Within PBEsol, TiPbO₃ in No. 11 ((100) in-plane biaxial strain of +3%, no out-of-plane cell relaxation) is found to have a computed minimum direct energy gap of 3.118 eV.
Within HSE06, TiHfMg₂O₆ in No. 146 is found to have a computed minimum direct energy gap of 5.498 eV.
Within LDA, AlGaPSb in No. 115 is found to have a computed minimum direct energy gap of 0.284 eV.
Within AM05, InAlN₂ in No. 26 is found to have a computed minimum direct energy gap of 1.379 eV. In experiments on Al0.5In0.5N (alloy, wurtzite, P63mc), the optical gap is 2.56 eV (film, sputtered on sapphire, degenerate n-type 10^20-10^21 cm-3, Burstein-Moss shifted).
Zn₃HgS₂Se₂ in No. 156 was studied in M11-L, where its computed minimum direct energy gap equals 1.256 eV.
RbLiCd3O4 in Cm (+1% uniaxial strain along [010], other dimensions held) was studied in DD-r²SCANH, where its computed minimum direct energy gap equals 2.851 eV.
Within r²SCAN+D3(BJ)-ATM, LaTaO4 in I41/a (at 1.5 GPa) is found to have a computed minimum direct energy gap of 5.352 eV.
Within r2SCAN, OsBa₂H₆ in No. 225 is found to have a computed minimum direct energy gap of 2.533 eV.
Within PBEsol0, Ga₄PAs₂Sb in No. 82 is found to have a computed minimum direct energy gap of 1.725 eV.
Within HSE06, ScGaN2 in P2/m (-2.4% biaxial strain in the (100) plane) is found to have a computed minimum direct energy gap of 2.495 eV, a total energy per atom referenced to zero strain of 19.00 meV atom⁻¹ and an average in-plane normal stress (+ tensile, − compressive) of -12.75 GPa.
HgNO2 in P21/c (at 6 GPa) was studied in HSE06+D3(BJ), where its computed minimum direct energy gap equals 2.443 eV.
Within HSE06, 2H-AlAgO₂ is found to have a computed minimum direct energy gap of 4.134 eV.
GaInN₂ in No. 156 was studied in evGW@r²SCAN, where its computed minimum direct energy gap equals 1.376 eV. In the lab, In0.5Ga0.5N (alloy, wurtzite, P63mc) shows a band gap of 1.75 eV (film, 295 K, optical absorption).
Within GFN1-xTB (tight binding), Mo₂S₃Se in No. 6 (remark: doubtful: it relaxed to a cell whose proportions differ from the given one's by over 8%) is found to have a computed minimum direct energy gap of 1.352 eV.
Within LDA, B₂PSb in No. 160 is found to have a computed minimum direct energy gap of 1.539 eV.
GePbS₄ in No. 82 was studied in r2SCAN, where its computed minimum direct energy gap equals 1.439 eV.
BiSBr in No. 11 (-0.8% (100) biaxial strain) was studied in evGW@r²SCAN, where its computed minimum direct energy gap equals 3.151 eV. When BiSBr (Pnma) is measured, the smallest direct gap is 2.25 eV (nanostructure, optical absorption).
Cd6SSeTe4 in P3m1 was studied in HSE06, where its computed minimum direct energy gap equals 1.076 eV.
Within HLE16, SrYAgSe3 in Cmcm is found to have a computed minimum direct energy gap of 2.312 eV.
Within DD-PBE0, GaVO4 in Cmcm is found to have a computed minimum direct energy gap of 5.513 eV.
Within HSE06, CaTl2I4 in C2/m (-3.6% uniaxial strain along [010], other dimensions held) is found to have a computed minimum direct energy gap of 3.452 eV.
Within HSE06, zinc-blende AlAs in F-43m (+1.5% shear strain between [001] and [110]) is found to have a computed minimum direct energy gap of 2.809 eV. As measured, unstrained AlAs (zincblende, F-43m) has a smallest direct gap of 2.95 eV (300 K).
Within PBEsol, MgZn3O4 in P-4m2 (+3% biaxial strain in the (001) plane) is found to have a computed minimum direct energy gap of 1.051 eV. In the lab, Mg0.25Zn0.75O (alloy, wurtzite, P63mc) shows a band gap of 3.8 eV (film, 300 K, optical absorption).
AlB₂N₃ in No. 186 (under 4 GPa) was studied in DD-r²SCANH, where its computed minimum direct energy gap equals 7.439 eV.
Bi₂SSe₂ in No. 12 was studied in rVV10, where its computed minimum direct energy gap equals 0.761 eV.
CdHgSe2 in P-4m2 (at 8 GPa) was studied in r²SCANh, where its computed minimum direct energy gap equals 0.812 eV.
Within r2SCAN, In3GaAl2N6 in P3m1 (+2.4% biaxial strain in the (0001) plane, other dimensions held) is found to have a computed minimum direct energy gap of 0.824 eV.
Within PBEsol+SOC, cubic Li₃Sb (+3.6% shear, axes [110] and [001]) is found to have a computed minimum direct energy gap of 2.019 eV. Experiment gives Li3Sb (Fm-3m) a smallest direct gap of 3.1 eV (film, optical).
HfAg₃NaS₄ in No. 215 (+3.38% shear, axes [001] and [110]) was studied in HSE12s, where its computed minimum direct energy gap equals 3.036 eV.
GeSi₂ in No. 119 was studied in SCAN, where its computed minimum direct energy gap equals 0.818 eV.
rock-salt NaBr in Fm-3m (+2% uniaxial strain along [110]) was studied in HSE06@PBE, where its computed minimum direct energy gap equals 5.215 eV. When unstrained NaBr (rock-salt, Fm-3m) is measured, the band gap is 7.5 eV (approximate).
Within HSE06, Ir₂SbAsSe₂ in No. 4 (uniaxial strain ∥ [001]: -1.5%) is found to have a computed minimum direct energy gap of 2.101 eV.